DFT results

Formula & Symmetry & System & Theory & Remark & Result & observed \\
\hline
V2NbP & No. 63 & - & r²SCAN & - & density of states within about 0.2 eV of the Fermi level 0.548 states/eV per atom & - \\
Cu5AgNi2 & No. 12 & -1% biaxial strain in the (010) plane & r²SCAN & doubtful & energy relative to the unstrained cell 2.012 meV/atom & - \\
Fe2USi2 & No. 139 & +1.5% biaxial strain in the (001) plane & PBEsol+SOC & - & density of states within about 0.2 eV of the Fermi level 1.084 states/eV per atom; largest spin moment on one atom 0.258 μB; largest orbital moment on one atom, in size 0.315 μB & - \\
In2GeS5 & P1 & - & HSE06 & - & energy of formation -0.5 eV/atom & - \\
SrWO4 & I41/amd & - & evGW0@PBEsol & - & computed smallest direct gap 7.445 eV & - \\
Al2Ga3P3As2 & No. 160 & - & PBEsol & - & hole mass (harmonic mean over directions) 0.208 m_e & - \\
Ga3NbTi4 & No. 139 & - & LAK & - & computed band gap 0.0 eV & - \\
TiCo2CuAlGa & Amm2 & - & r²SCAN & - & density 7.302 g/cm³; mean distance to the nearest neighbour 2.480 Å & - \\
NiPtFe4 & No. 65 & +1.6% biaxial strain in the (001) plane & MVS & - & net moment 2.1 μB/atom & - \\
C10H4Cl2N4S4 & No. 14 & - & r2SCAN+D3(BJ)-ATM & - & energy of formation 0.1 eV/atom & - \\
Fe5ZrTa4 & No. 123 & at 6 GPa & PBEsol & - & net moment 0.4 μB/atom & - \\
double perovskite La2MgGeO6 & - & - & HSE06 & - & computed smallest direct gap 6.269 eV & - \\
Ba2NiF6 & I4/mmm & - & r²SCAN & - & lattice constant a 4.065 Å; lattice constant c 16.12 Å; density 5.576 g/cm³; mean distance to the nearest neighbour 2.251 Å & a = 4.054, c = 16.341 Å (tetragonal) \\
Zn2SnCuO4 & No. 10 & - & MS-B86bl & - & density of states within about 0.2 eV of the Fermi level 0.156 states/eV per atom & - \\
ScY3O6 & No. 148 & - & WC & - & computed smallest direct gap 4.519 eV & - \\
Ga2ZnAg2S5 & No. 8 & - & PET-MAD-S 1.6 (machine-learned potential) & - & volume 21 Å³/atom & - \\
VTe2 & Pnnm & on the lattice of MnTe2 & r²SCAN & - & net moment 0.0 μB/atom & - \\
Zr6Co4Si3Ge3 & Amm2 & - & r²SCAN & - & energy of formation -0.8 eV/atom & - \\
Ga3Co3Fe3Ti2Hf & No. 44 & - & PET-OMat-S (machine-learned potential) & - & volume 13 Å³/atom & - \\
BaP2O6 (barium metaphosphate) & No. 15 & on the lattice of BaAs2O6 & HSE06 & - & computed smallest direct gap 6.380 eV & - \\
C4H5N3O2 & No. 1 & at 8 GPa & HSE06+D3 & - & computed band gap 2.8 eV & - \\
Al3Tl4AgBa2 & No. 115 & - & BEEF-vdW & - & density of states within about 0.2 eV of the Fermi level 0.444 states/eV per atom & - \\
Al2Cr3MoC2 & No. 156 & - & LDA & - & energy of formation -0.2 eV/atom & - \\
Cu4Pt5Mo & No. 123 & - & PET-OMat-S (machine-learned potential) & - & volume 14 Å³/atom & - \\
Mg3Cd3S2Te4 & No. 156 & - & r²SCAN & - & volume 31 Å³/atom & - \\
Nb3HfSi2Ge2 & No. 6 & - & PBEsol & - & density of states within about 0.2 eV of the Fermi level 0.570 states/eV per atom & - \\
FeSi-type ruthenium monosilicide & No. 198 & +2.4% uniaxial strain along [110], other dimensions held & PET-OMAD-S (machine-learned potential) & - & energy relative to the unstrained cell 7.216 meV/atom; uniaxial stress, positive in tension 7.369 GPa & - \\
Al3Ru4Nb & No. 123 & - & vdW-DF & - & density of states within about 0.4 eV of the Fermi level 0.555 states/eV per atom & - \\
PbFe4As10O22 & P-1 & +0.5% biaxial strain in the (001) plane & LDA & not the ground state & net moment 0.5 μB/atom & - \\
C10H18Br2N4S2Sn & No. 2 & at 3 GPa & r2SCAN+D3(BJ) & - & lattice constant a 6.509 Å; lattice constant b 6.920 Å; lattice constant c 8.358 Å; density 2.522 g/cm³; mean distance to the nearest neighbour 1.211 Å; shortest distance from C to its first shell of neighbours 1.070 Å & C10H18Br2N4S2Sn (P-1): a = 8.641, b = 7.236, c = 7.337 Å (293 K, X-ray diffraction, on the paper's own axes) \\
Zn4RhIrMg2 & No. 38 & - & HSE06 & - & density of states within about 0.2 eV of the Fermi level 0.279 states/eV per atom & - \\
SnIn3Sc3Se8 & No. 166 & - & BEEF-vdW & - & energy of formation -1.0 eV/atom & - \\